Calculated properties

Crystal, Space group, Method, Result, lab value
ordered LiTa0.25Nb0.75O3, R3, GW (G0W0 from r2SCAN), calculated electronic band gap 5.40 eV, "LiTa0.25Nb0.75O3 (alloy, R3c): band gap = 4.1 eV (diffuse reflectance)"
CaZnAs, C2/m, r2SCAN, magnitude of the Zn quadrupole coupling constant 13.2 MHz; highest Zn NQR frequency 3.50 MHz; principal EFG component V_zz at the As site 3.61 ×10²¹ V/m²; η_Q(As) 0.84; magnitude of the As quadrupole coupling constant 27.1 MHz; highest As NQR frequency 15.1 MHz, -
La4PtCu3, Pmm2, r2SCAN, shortest Cu–Cu bond length 2.69 Å; Pt–Cu nearest-neighbor distance 2.82 Å; La–Cu nearest-neighbor distance 2.98 Å; La–Pt nearest-neighbor distance 3.07 Å, -
Ba2GaAsN, P2_1/m, r2SCAN+rVV10, L* (CIELAB colour) 60; redness (a*) 0.00; b* (CIELAB color) -2; metric chroma C*_ab 2, -
ScZr2Fe3, P4/mmm, r2SCAN, highest spin moment in any atom-centred sphere 2.02 Bohr magnetons, -
RbEuI3, Cmcm, r2SCAN+rVV10, m_e* along a 0.32 m₀; electron mass parallel to the b-axis 0.81 m₀; m_e*[001] 1.9 m₀, -
EuGa4, I4/mmm, r2SCAN, logarithmic volume derivative of the magnetic moment 0.00; bulk modulus 61.9 GPa, -
Sr2ScAlO5, Cmc2_1, r2SCAN, n-type DOS effective mass 1.0 m₀; effective density of states in the conduction band at 300 K 2.5e+19 cm⁻³; gap to the next-higher conduction band 0.62 eV; effective mass (holes) 3.6 m₀; effective hole mass for density of states calculations 4.9 m₀; valence-band effective DOS at 300 K 2.7e+20 cm⁻³, -
Zr3AgZn2, P4/mmm, r2SCAN, reflectivity at 450 nm 50 %; reflectivity at 550 nm 55 %; reflectivity at 633 nm 59 %; reflectivity at 650 nm 59 %, -
CuAuSb, F-43m, r2SCAN, calculated electronic band gap 0.00 eV, -
MgGe(BO3)2, R-3, r2SCAN, C11 418 GPa; C12 112 GPa; C13 71.3 GPa; C33 236 GPa; C44 75.3 GPa; C14 19.6 GPa, -
bismuth tellurochloride, P6_3mc, r2SCAN+rVV10, n-type DOS effective mass 0.28 m₀; effective density of states in the conduction band at 300 K 3.6e+18 cm⁻³; gap to the next-higher conduction band 0.20 eV; effective mass (holes) 0.90 m₀; effective hole mass for density of states calculations 1.7 m₀; valence-band effective DOS at 300 K 5.5e+19 cm⁻³, -
KNaAgBr3, P21/m, r2SCAN+rVV10, Ag–Br nearest-neighbor distance 2.66 Å; Na–Br nearest-neighbor distance 2.88 Å; K–Br nearest-neighbor distance 3.19 Å, -
Ca2NiTa2O8, C2/c, r2SCAN+U, magnetic moment at the Ni site 1.73 Bohr magnetons, -
hexagonal lithium manganese borate, -, r2SCAN+U, Pugh ratio (K/G) 3.13; longitudinal wave velocity 6.65 km/s; transverse speed of sound 3.15 km/s; mean acoustic wave velocity 3.54 km/s; Debye temperature T_D 488 K; κ_min 1.5 W m⁻¹ K⁻¹, -
TiTa2B2, P4/mbm, r2SCAN, K_0 247 GPa, -
Mn2Co4Ga2C, I4/mmm, r2SCAN, magnitude of the Co quadrupole coupling constant 35.2 MHz; highest Co NQR frequency 7.20 MHz; principal EFG component V_zz at the Ga site 1.77 ×10²¹ V/m²; η_Q(Ga) 0.00; magnitude of the Ga quadrupole coupling constant 7.30 MHz; highest Ga NQR frequency 3.65 MHz, -
K2Zr(C2O4)3·2H2O, C2/c, r2SCAN+rVV10, m_e* 4.80 m₀, -
MnFeSi, P-62m, r2SCAN, C11 301 GPa; C12 103 GPa; C13 135 GPa; C33 196 GPa; C44 114 GPa, -
CsFeI3, C2/c, r2SCAN+U+rVV10, net magnetization 0.00 μ_B/atom, -
ordered Cs0.5Na0.5BF4, R-3, r2SCAN, E above hull 5 meV atom⁻¹; cohesive energy 4.98 eV per atom; density 2.99 g/cm^3, -
La2ZnCoO6, R-3, r2SCAN+U, "in-plane (ab) hole effective mass 1.8 m₀; m*_h,∥c 1.2 m₀", -
WCo3, P-6m2, r2SCAN, occupation n_5d per W atom 5.1; centre of gravity of the occupied W 5d states with respect to the Fermi energy -3.22 eV; occupation n_3d per Co atom 7.8; centre of gravity of the occupied Co 3d states with respect to the Fermi energy -2.52 eV, -
Pd4Ag3Au2, C2/m, r2SCAN, N(E_F) with SOC 0.33 per eV per atom, -
La6Mg23Ru, Fm-3m, r2SCAN, reflectivity at 450 nm 64 %; reflectivity at 550 nm 70 %; reflectivity at 633 nm 71 %; reflectivity at 650 nm 70 %, -
BaGa2SiSe6, P1, r2SCAN+rVV10, C24 1.9 GPa; C25 1.9 GPa; C26 -7.9 GPa; C34 -3.3 GPa; C35 5.8 GPa; C36 3.1 GPa, -
NbMnGe, Pnma, r2SCAN, magnetisation μ_0M 0.60 T; spin polarization of the density of states at the Fermi level 11 %, -
Rb2AgRhBr6, P-3m1, r2SCAN, r²SCAN bandgap excluding SOC 1.21 eV, -
MgZn2-type ScRu2, -, r2SCAN, shortest Ru–Ru bond length 2.47 Å; Sc–Ru nearest-neighbor distance 2.99 Å, -
Y4C2O, Imma, r2SCAN, shear modulus G 67.4 GPa; Young's modulus E 165 GPa; lateral contraction ratio ν 0.23; density 5.12 g/cm^3; bulk modulus 101 GPa; A_U 0.29, -
CaLaRu2Si2, P4mm, r2SCAN, average QTAIM charge of Ca 1.33 e; average QTAIM charge of La 1.32 e; average QTAIM charge of Ru -1.03 e; average QTAIM charge of Si -0.30 e, -
BaSn2P2, R-3m, r2SCAN+rVV10, C11 103 GPa; C12 26.1 GPa; C13 29.8 GPa; C33 66.3 GPa; C44 48.7 GPa; C14 -21.6 GPa, -